Task: estimate the DFT-PBEsol result for rutile HfO₂.
Answer: bulk modulus K 222 GPa
In the lab, HfO2 (PbCl2 type, Pnma) shows a bulk modulus of 340 GPa.

Q: What does vdW-DF-C09 give for Ir₇Pt (Cmmm, #65) (biaxially strained by +2.4% in the (010) plane)?
A: The volume is 14.6 A^3/atom.

Q: What does PW91 give for MgZn₃Cd₂O₆ (Cm, #8)?
A: The hole conductivity effective mass (directional harmonic mean) is 0.435 mₑ.

Q: What does DFT-PBEsol give for HfZr₂TiO₈ (I4̄2m, #121)?
A: The lattice parameter along the a axis is 5.014 Å, the unit-cell parameter c is 10.34 Å, the crystal density is 6.859 g/cm^3 and the average nearest-neighbor distance is 1.979 Å.

Task: estimate the DFT (r2SCAN) result for BaSi₂ (P6/mmm, #191).
Answer: E_f -0.39 eV/atom
When BaSi2 (Pnma) is measured, the formation enthalpy is -140 kJ/mol (powder, Knudsen effusion vapour pressures).

Task: estimate the LAK result for CoRuAl (F4̄3m, #216) (remark: doubtful).
Answer: avg. Fermi velocity vF 4.482 10⁵ m/s

Q: What does DFT (LDA) give for hcp Ru (P63/mmc)?
A: The density of states within about 0.2 eV of the Fermi energy is 0.771 states/eV per atom and the avg. Fermi velocity vF is 6.749 10⁵ m/s.

Q: What does BLYP give for HfTiMo₂ (P2/m, #10) (external pressure of 4.5 GPa)?
A: The density of states within about 0.2 eV of the Fermi energy is 1.090 states/eV per atom.

Q: What does MACE-MPA-0 (machine-learned potential) give for Zr₃SiO₈ (Immm, #71)?
A: The E_f is -3.19 eV/atom.

Q: What does DFT (r2SCAN) give for GeSc₂Te₄ (I4̄m2, #119)?
A: The crystal density is 5.465 g/cm^3, the average nearest-neighbor distance is 2.909 Å, the lattice parameter along the a axis is 5.908 Å, the unit-cell parameter c is 11.72 Å and the avg. NN distance at the Sc site (6 neighbors) is 2.937 Å.

Task: estimate the SevenNet-l3i5+D3(BJ) (machine-learned potential) result for MoSSe (P6̄m2, #187) (under uniaxial strain of -1% in the [0001] direction).
Answer: strain-induced change in total energy 0.321 meV per atom and applied uniaxial stress (σ > 0 for tension) -0.585 GPa

Task: estimate the MACE-MPA-0 (machine-learned potential) result for Ti₃Co₂Ni₂Si₅ (Pmm2, #25) (biaxially strained by +2% in the (001) plane).
Answer: volume 14.4 A^3/atom

Task: estimate the DFT (LDA) result for a sheet of SnO (+2% equibiaxial in-plane strain).
Answer: IP 5.58 eV

Q: What does DFT-PBE give for Li₂Mn₃NbO₈ (C2/m, #12)?
A: The maximum spin magnetic moment on a single atom is 3.530 Bohr magnetons.

Q: What does SevenNet-0 (machine-learned potential) give for Sc₂Al₂C₂Ge (R3m, #160)?
A: The wavenumber of the lowest-lying optical phonon at the Brillouin zone centre (negative if imaginary) is 58.35 cm-1.

Q: What does DFT-PBE give for Zn₄SbB₃O₁₀ (Cm, #8) (fixed Cd₄SbB₃O₁₀ cell)?
A: The calculated VBM–CBM gap is 2.05 eV.